DFT results

- kesterite-type Ag2ZnGeS4: hybrid DFT (HSE06) calculated direct band gap 2.17 eV, calculated band gap with SOC 2.16 eV, mass density 4.59 g cm⁻³, energy relative to the most stable decomposition products -19 meV/atom; vs experiment: Ag2ZnGeS4 (phase not stated): band gap = 2.5 eV (powder); Ag2ZnGeS4 (tetragonal): density = 4.6799 g/cm³ (calculated from X-ray cell); Ag2ZnGeS4 (tetragonal, I-42m): band gap = 2.5 eV
- Sc2W3O12 in Pbcn: hybrid DFT (HSE06) calculated direct band gap 5.85 eV, mass density 4.37 g cm⁻³, energy relative to the most stable decomposition products -56 meV/atom; vs experiment: density = 4.49 g/cm³
- Sc4Zr3O12 in #2: DFT (r2SCAN) calculated direct band gap 4.67 eV
- Ca2Ga2O5 in #46: hybrid DFT (HSE06) calculated direct band gap 4.02 eV
- AgCoF6 in #2: hybrid DFT (HSE06) calculated direct band gap 2.33 eV
- Ba2ZnO3 in #15: hybrid DFT (HSE06) calculated direct band gap 4.42 eV
- CoAsS in #31: hybrid DFT (HSE06) calculated direct band gap 1.78 eV
- monoclinic La2NiMnO6: DFT (r2SCAN) calculated direct band gap 2.16 eV
- SiSe in #36: hybrid DFT (HSE06) calculated direct band gap 0.98 eV
- defect chalcopyrite CdGa2Se4: hybrid DFT (HSE06) calculated direct band gap 2.44 eV; vs experiment: smallest direct gap = 2.43 eV (direct, optical absorption)
- BaZnO2 in #152: hybrid DFT (HSE06) calculated direct band gap 4.00 eV, calculated band gap with SOC 3.97 eV, mass density 5.79 g cm⁻³, energy relative to the most stable decomposition products -16 meV/atom
- RhGeS in #14: hybrid DFT (HSE06) calculated direct band gap 0.75 eV
- beta-Mg2P2O7 in C2/m: hybrid DFT (HSE06) calculated direct band gap 7.80 eV
- CaFeO2 in P-421m: r²SCAN+U calculated direct band gap 2.38 eV
- RbLiCdSe2 in #119: hybrid DFT (HSE06) calculated direct band gap 2.45 eV
- perovskite CaTiO3 in #62: PBE0 calculated direct band gap 4.68 eV, mass density 4.08 g cm⁻³, energy relative to the most stable decomposition products -18 meV/atom; vs experiment: smallest direct gap = 3.5 eV (orthorhombic perovskite, Gamma-Gamma, approximate), density = 4 g/cm³
- HfZr2N4 in #62: hybrid DFT (HSE06) calculated direct band gap 1.98 eV
- K2In2Te3 in C2/m: r²SCAN+rVV10 calculated direct band gap 1.32 eV
- Ca3Ga3TaSi2O14 in P321: DFT (r2SCAN) calculated direct band gap 4.85 eV
- SnSi2S6 in #15: hybrid DFT (HSE06) calculated direct band gap 2.91 eV
- CaLaCrTiO6 in #8: hybrid DFT (HSE06) calculated direct band gap 3.77 eV, calculated band gap with SOC 3.59 eV
- HgCdTe2 in #160: HSE06+D3 calculated direct band gap 0.69 eV, calculated band gap with SOC 0.39 eV, mass density 7.05 g cm⁻³, energy relative to the most stable decomposition products 4 meV/atom
- AgCd2GaSe2S2 in #8: hybrid DFT (HSE06) calculated direct band gap 0.98 eV
- RbNbCl6 in C2/c: hybrid DFT (HSE06) calculated direct band gap 3.31 eV
- Tb2TeS2 in Immm: hybrid DFT (HSE06) (remark: 4f levels left out) calculated direct band gap 2.99 eV
- Cu2ZnSnTe2S2 in #5: hybrid DFT (HSE06) calculated direct band gap 0.84 eV, calculated band gap with SOC 0.73 eV
- Ag2CdSnTe2Se2 in #42: hybrid DFT (HSE06) calculated direct band gap 0.41 eV
- In2SnS in I-42d: HSE06+D3 calculated direct band gap 0.45 eV, mass density 5.33 g cm⁻³, energy relative to the most stable decomposition products 118 meV/atom
- Cs2InH5 in #123: hybrid DFT (HSE06) calculated direct band gap 2.93 eV, calculated band gap with SOC 2.52 eV
- Mg2TeS in #122: hybrid DFT (HSE06) calculated direct band gap 3.40 eV
- InGaN2 in Pna21: hybrid DFT (HSE06) calculated direct band gap 1.72 eV, calculated band gap with SOC 1.72 eV; vs experiment: In0.5Ga0.5N (alloy, wurtzite, P63mc): band gap = 1.75 eV (film, 295 K, optical absorption)
- AgCdAlTe3 in #20: hybrid DFT (HSE06) calculated direct band gap 1.81 eV, calculated band gap with SOC 1.57 eV, mass density 5.41 g cm⁻³, energy relative to the most stable decomposition products 6 meV/atom